First-principles data

Crystal; Space group; System; Functional; Remark; Result; experiment
orthorhombic Co₃Ni; No. 59; (100) surface, t_film = 7.9 Å; GGA-PBEsol; -; "density of electronic states g(E) within roughly 0.2 eV on either side of the Fermi level 0.949 states/eV per atom; spin polarisation in the vicinity of the Fermi level -65.59 %; highest spin moment of any atom 1.788 μ_B"; -
tetragonal CaScSe₂; No. 123; (110) surface, t_film = 11.2 Å; HSE06; doubtful; density of electronic states g(E) within roughly 0.2 eV on either side of the Fermi level 0.347 states/eV per atom; -
tetragonal Hf₂ZrC₃; No. 139; (100) surface, t_film = 9.8 Å; GGA-PBEsol; -; density of electronic states g(E) within roughly 0.2 eV on either side of the Fermi level 0.329 states/eV per atom; -
hexagonal NbMoSi; No. 189; (101̄0) surface, t_film = 11.9 Å; TASK; -; density of electronic states g(E) within roughly 0.2 eV on either side of the Fermi level 0.459 states/eV per atom; -
Y₃Si; -; film with its surfaces parallel to the (010) planes, with a thickness of about 14 Å; BEEF-vdW; -; density of electronic states g(E) within roughly 0.2 eV on either side of the Fermi level 1.207 states/eV per atom; -
CoNi₂; -; film with its surfaces parallel to the (0001) planes, approx. thickness: 12 Å, orientation: {111} (parent cubic basis), substitution: Cu for outermost Ni; BLYP; -; "density of electronic states g(E) within roughly 0.2 eV on either side of the Fermi level 1.069 states/eV per atom; spin polarisation in the vicinity of the Fermi level -68.77 %; highest spin moment of any atom 1.624 μ_B"; -
CrAl4; I4/m; -; HSE06; -; "density of electronic states g(E) within roughly 0.2 eV on either side of the Fermi level 0.222 states/eV per atom; spin polarisation in the vicinity of the Fermi level -6.08 %; highest spin moment of any atom 0.883 μ_B"; -
orthorhombic Zr₅In; No. 65; -; GGA-PBEsol; -; "density of electronic states g(E) within roughly 0.2 eV on either side of the Fermi level 1.131 states/eV per atom; Voigt–Reuss–Hill shear modulus 35.08 GPa; Hill-averaged Young's modulus 94.39 GPa; Poisson's ratio (Voigt–Reuss–Hill average) 0.345; longitudinal acoustic velocity (polycrystalline average) 4.532 km/s; aggregate shear-wave velocity V_S 2.203 km/s"; -
La2Pd6P; R-3m; (0001) surface, 5.7 Å film; HISS; -; density of electronic states g(E) within roughly 0.2 eV on either side of the Fermi level 0.612 states/eV per atom; -
Zr6CuTe2; P-62m; (10-10) surface, 13.1 Å film; optPBE-vdW; -; density of electronic states g(E) within roughly 0.2 eV on either side of the Fermi level 1.214 states/eV per atom; -
tetragonal CaPtPdGa₂; No. 129; -; r²SCAN; -; density of electronic states g(E) within roughly 0.2 eV on either side of the Fermi level 0.438 states/eV per atom; -
orthorhombic SrMg₅In₂; No. 71; (010) surface, t_film = 4.3 Å; r2SCAN+D3(BJ); doubtful; density of electronic states g(E) within roughly 0.2 eV on either side of the Fermi level 0.707 states/eV per atom; -
ZrAuGa; -; film with its surfaces parallel to the (112̄0) planes, about 9 Å thick, with copper in place of the outermost gold; HSE06; -; density of electronic states g(E) within roughly 0.2 eV on either side of the Fermi level 0.550 states/eV per atom; -
trigonal SrMgAg₂In₂; No. 164; (101̄0) surface, t_film = 12.3 Å; N12; -; density of electronic states g(E) within roughly 0.2 eV on either side of the Fermi level 0.575 states/eV per atom; -
orthorhombic BaVN₃; No. 63; (100) surface, t_film = 4.2 Å; GGA-PBEsol; doubtful: the average over energy may be far from the value at the Fermi level itself, and can even change the other way; density of electronic states g(E) within roughly 0.2 eV on either side of the Fermi level 0.328 states/eV per atom; -
Ag3Ga2; -; (0001) film, about 11 Å thick, with In for the outermost Ga; GGA-PBEsol; doubtful; density of electronic states g(E) within roughly 0.2 eV on either side of the Fermi level 0.259 states/eV per atom; -
monoclinic Pd₆ZnIn₅; No. 12; (010) surface, t_film = 6.8 Å; r²SCAN; doubtful: the k-mesh, or the interpolation on it, may be too coarse; density of electronic states g(E) within roughly 0.2 eV on either side of the Fermi level 0.369 states/eV per atom; -
tetragonal CaY₂Ru; No. 123; -; GGA-PBEsol; -; "density of electronic states g(E) within roughly 0.2 eV on either side of the Fermi level 0.731 states/eV per atom; Voigt–Reuss–Hill shear modulus 23.81 GPa; Hill-averaged Young's modulus 61.41 GPa; single-crystal elastic constant C11 132.2 GPa; single-crystal elastic constant C12 11.45 GPa; single-crystal elastic constant C13 24.01 GPa"; -
Ag6Cu; R-3; (10-11) surface, 14.2 Å film; MGGAC; -; density of electronic states g(E) within roughly 0.2 eV on either side of the Fermi level 0.295 states/eV per atom; -
Ru2PtNiAl4; P4/mmm; (110) surface, 10.6 Å film; rev-vdW-DF2; doubtful; density of electronic states g(E) within roughly 0.2 eV on either side of the Fermi level 0.473 states/eV per atom; -
tetragonal SrMnSb₂; No. 129; -; r²SCAN; not the ground state; "density of electronic states g(E) within roughly 0.2 eV on either side of the Fermi level 0.573 states/eV per atom; spin polarisation in the vicinity of the Fermi level -13.04 %; highest spin moment of any atom 3.872 μ_B"; SrMnSb2 (orthorhombic Pnma): ordered moment 4 μB (single crystal, for Mn, 80 K, single-crystal neutron diffraction)
tetragonal YTi₂Ir₂; No. 139; -; HSE06; -; density of electronic states g(E) within roughly 0.2 eV on either side of the Fermi level 0.765 states/eV per atom; -
trigonal Mg₄Pd₂Ag₃; No. 164; (101̄0) surface, t_film = 15.6 Å; GGA-PBEsol; -; density of electronic states g(E) within roughly 0.2 eV on either side of the Fermi level 0.377 states/eV per atom; -
cubic Pd₂P; No. 225; (111) surface, t_film = 9.8 Å; BEEF-vdW; -; density of electronic states g(E) within roughly 0.2 eV on either side of the Fermi level 0.591 states/eV per atom; -